NiCu<sub>2</sub> (space group Fm-3m), (311) facet, 11.4 Å film
functional: r2SCAN meta-GGA
computed E<sub>gap</sub>: 0.0 eV

ordered In<sub>0.5</sub>Sc<sub>0.5</sub>N (space group Cm), (010) facet, 7.1 Å film
functional: r²SCAN+D3(BJ)-ATM
computed E<sub>gap</sub>: 1.6 eV

CuZn<sub>2</sub>As<sub>2</sub>O<sub>8</sub> (space group P-1)
functional: r²SCAN+D3(BJ)
computed E<sub>gap</sub>: 1.6 eV

double perovskite MgLa<sub>2</sub>TiO<sub>6</sub>
functional: DFT-LDA
computed E<sub>gap</sub>: 3.3 eV

HfO2 (space group P42/nmc)
functional: HSE06@PBE
computed E<sub>gap</sub>: 6.5 eV
measured: HfO2 (phase not stated): band gap 5.8 eV (approximate)

TaNb<sub>2</sub>N<sub>3</sub>, (10-10) surface slab, about 7 Å thick ({11-20} on the underlying hexagonal axes), with C for the outermost N
functional: HSEsol
computed E<sub>gap</sub>: 0.0 eV

HfWZr<sub>4</sub>Ti<sub>2</sub>N<sub>8</sub> (space group I4/mmm)
functional: GGA-PBE
computed E<sub>gap</sub>: 0.0 eV

WMoTe4 (space group Pmma)
functional: rev-vdW-DF2
computed E<sub>gap</sub>: 0.8 eV

ordered Zr<sub>0.5</sub>Hf<sub>0.5</sub>N (space group P4/mmm)
functional: BLYP
computed E<sub>gap</sub>: 0.0 eV

ilmenite-type LiNbO3 (space group R-3)
functional: GW (G0W0@PBEsol)
computed E<sub>gap</sub>: 5.8 eV
measured: LiNbO3 (R3c): band gap 3.97 eV (optical absorption edge)

Si2C (space group Imm2), (100) surface, 8.1 Å film
functional: GGA-PBE
remark: doubtful: the gap is so narrow that the bands may be crossed or inverted
computed E<sub>gap</sub>: 0.1 eV

alpha-quartz GeO<sub>2</sub>
functional: LAK
computed E<sub>gap</sub>: 3.9 eV
measured: band gap 6.6 eV (hexagonal, quartz type)

TiO<sub>2</sub> (space group Pnma), (010) facet, 7.5 Å film
functional: HSE06 hybrid DFT
computed E<sub>gap</sub>: 4.8 eV
measured: bulk TiO2 (phase not stated): band gap 3.0 eV (bulk)

Li<sub>3</sub>Al<sub>2</sub>GaO<sub>6</sub> (space group P31m), (10-10) facet, 13.9 Å film
functional: PW91
computed E<sub>gap</sub>: 1.7 eV

ZrO<sub>2</sub>, (010) surface slab, about 8 Å thick
functional: HSE06@PBE
computed E<sub>gap</sub>: 3.6 eV

ordered Al<sub>0.5</sub>In<sub>0.5</sub>As<sub>0.25</sub>Sb<sub>0.75</sub> (space group Amm2)
functional: r2SCAN meta-GGA
computed E<sub>gap</sub>: 0.2 eV